{"formula": "Ba6BiP3", "sg": "P21/m", "xc": "r2SCAN+rVV10", "electron band mass [m_e]": 0.70}
{"formula": "ZnTe", "sg": "No. 181", "xc": "r2SCAN+rVV10", "electron band mass [m_e]": 0.19, "measured": "ZnTe (F-43m): electron mass 0.13 m_e"}
{"formula": "Cs3BiU2S9", "sg": "No. 164", "xc": "r2SCAN+rVV10", "electron band mass [m_e]": 41.00}
{"formula": "YbCO3", "sg": "Pmmn", "xc": "r2SCAN meta-GGA", "electron band mass [m_e]": 2.90}